ScNbO4 in C2/m, +0.8% biaxial strain in the (001) plane by GW (G0W0@PBEsol) -> computed Eg^dir 5.593 eV; vs expt.: unstrained ScNbO4 (monoclinic wolframite-type, P2/c): band gap 4.8 eV (powder, UV-vis diffuse reflectance)
FrK3Cl4 in Cmmm by r²SCAN+SOC (remark: doubtful) -> hole conductivity effective mass (directional harmonic mean) 1.734 m0
Ag1 H1 S1 Zn1 in R-3m by LDA -> hole conductivity effective mass (directional harmonic mean) 0.507 m0
B2 In1 N2 P1 in P3m1 by HSE06+D3(BJ) (remark: doubtful: it relaxed to a cell whose proportions differ from the given one's by over 8%) -> N(E) within ~0.4 eV of EF 0.062 states/eV per atom, modulus of rigidity (Hill average) 50.15 GPa, Young's modulus E in the Hill approximation 125.9 GPa, elastic constant C11 417.5 GPa, elastic constant C12 139.8 GPa, elastic constant C13 6.01 GPa
Bi2 In1 Sb1 Te6 in Cm by r²SCAN (remark: doubtful: it includes the strain energy of another functional's geometry) -> ΔEf -0.26 eV atom⁻¹
HfTe2 in R-3m by optB86b-vdW -> N(E) within ~0.2 eV of EF 0.272 states/eV per atom, mean carrier speed at the Fermi energy 5.002 10⁵ m/s
Br1 Cs1 F6 in R-3m by PBEsol -> volume per atom 19.3 Å3/atom; vs expt.: Br1 Cs1 F6 (R-3): volume 17.48 Å³/atom (diffraction)
Al1 As4 Ga2 In1 in I-4 by GW (G0W0@PBEsol) -> computed Eg^dir 1.331 eV
Br1 O4 Sb2 Sm1 in P4/mmm by PBEsol -> lowest optical phonon frequency at Γ (imaginary shown as negative) 67.88 cm-1
Ir2 Pt1 Rh3 Ti2 in Fmmm by HSEsol -> computed bandgap 0.00 eV
Co2 Ge2 Y1 in I4/mmm, +1.5% isotropic strain within the (001) plane by PBEsol+DMFT -> max. long-lived d moment (PM state) 0.260 μ_B, max. instantaneous d moment 1.420 μ_B, quasiparticle mass renormalization 1.413
fluorite-type CoSi2 in Fm-3m, under +6.75% shear between [110] and [001] by HSE06 (remark: without LO-TO splitting) -> highest Γ-point phonon frequency 366 cm-1
Hf2 Se6 Zr1 in R-3 by LDA -> computed Eg^dir 1.012 eV
Au1 Pd1 Pt4 in P2/m by optB88-vdW -> volume per atom 16.1 Å3/atom
La1 O4 Sb1 in C2/c by r²SCAN+D4 (remark: doubtful) -> hole conductivity effective mass (directional harmonic mean) 1.945 m0
Ag2 Al6 Fe3 Mn1 in I4mm by PET-OMat-S (machine-learned potential) -> transverse wave speed cT in a polycrystalline solid 3.033 km/s, Debye temperature from elastic constants 422.0 K